compound; space group; case; experimental value; functional; remark; calculated bandgap [eV]
Sc3AsS2Se4; Cm, no. 8; +2.25% strain along [010], no Poisson relaxation; -; HSE06+D3(BJ); -; 1.4
YSc2Al2N5; I4/mmm, no. 139; -; -; optB86b-vdW; doubtful: the gap is so narrow that the bands may be crossed or inverted; 0.1
W3TiN4; Pm, no. 6; -; -; HSE06; -; 0.0
B8 AlAs; -; uniaxially strained by +1% along [0001]; unstrained AlAs (F-43m): band gap = 2.16 eV; AM05; -; 0.0
ordered CdBr1.5Cl1.5; C2, no. 5; at 1 GPa; -; HSE06; -; 3.7
Zr4Ag3In; P4/mmm, no. 123; -; -; HSE06; -; 0.0
Cd4Se3Te; R-3m; -; -; r2SCAN; -; 0.0
Y6Co4NiPd; I4/mmm, no. 139; uniaxially strained by +1.2% along [100]; -; HISS; -; 0.0